Calculations on Ca2Mg3Pd2 (C2/m) (+1% biaxial strain in the (001) plane) with PET-OMat-S (machine-learned potential) yield a lowest zone-center optical phonon frequency (negative if imaginary) of 72.55 cm⁻¹.
Calculations on Ga5P2As3 (R3m, rhombohedral) (with the lattice vectors of In5P2As3) with PBE0+SOC yield a computed Eg^dir of 0.309 eV. In experiments on unstrained GaAs0.6P0.4 (alloy, F-43m), the band gap is 1.91 eV (300 K).
With HSE12s, we obtain for MgTiPtIr (F-43m, cubic) a V/N of 14.9 Å³/atom.
Calculations on Hg5SSeTe3 (R3m, rhombohedral) with SevenNet-l3i5 (machine-learned potential) yield a V/N of 33.8 Å³/atom.
With hybrid DFT (HSE06), we obtain for TaAgCu2 (P4/mmm, tetragonal) a computed band gap of 0.00 eV.
With MS1, we obtain for Mg2YSi2 (I4/mmm, tetragonal) a V/N of 20.2 Å³/atom.
With MACE-MPA-0 (machine-learned potential), we obtain for TiPtAu (I4mm, tetragonal) a lowest zone-center optical phonon frequency (negative if imaginary) of 98.82 cm⁻¹.
Calculations on Ag8B3C (Pm-3m, cubic) with DFT (r2SCAN) yield a crystallographic density Dx of 8.619 g/cm^3, a mean nearest-neighbour (NN) spacing of 2.419 Å, a length of lattice vector a of 5.591 Å, a mean interatomic distance between boron and its 8 nearest neighbouring atoms of 2.418 Å and a mean interatomic distance between carbon and its 8 nearest neighbouring atoms of 2.429 Å.
Calculations on CdBeSSe (P3m1, trigonal) with hybrid DFT (HSE06) yield a computed Eg^dir of 1.826 eV and a reciprocal of the direction-averaged inverse hole effective mass of 0.445 m_e.
Calculations on InAl5As3Sb3 (P3m1, trigonal) ((11-20) biaxial strain, ε∥ = -1.5%, ε⊥ = 0) with sX-LDA yield a computed band gap of 0.71 eV.
With DFT (PBEsol), we obtain for Mo2WAl (Fm-3m) a second-order elastic constant C44 of 121.1 GPa, a direction-averaged ωp of 5.852 eV, a ρ0λ averaged over transport directions of 7.435 10⁻¹⁶ Ω m², a Poisson's ratio νH in the Hill approximation of 0.356, a longitudinal acoustic velocity (polycrystalline average) of 5.563 km s⁻¹ and a transverse wave speed cT in a polycrystalline solid of 2.632 km s⁻¹.
With r2SCAN+rVV10, we obtain for Fe5Rh (C2/m, monoclinic) an average DOS within approximately ±0.2 eV of the Fermi level of 0.480 states/eV per atom, a spin polarization near the Fermi level of -48.06 % and a largest atomic spin magnetic moment of 2.966 Bohr magnetons.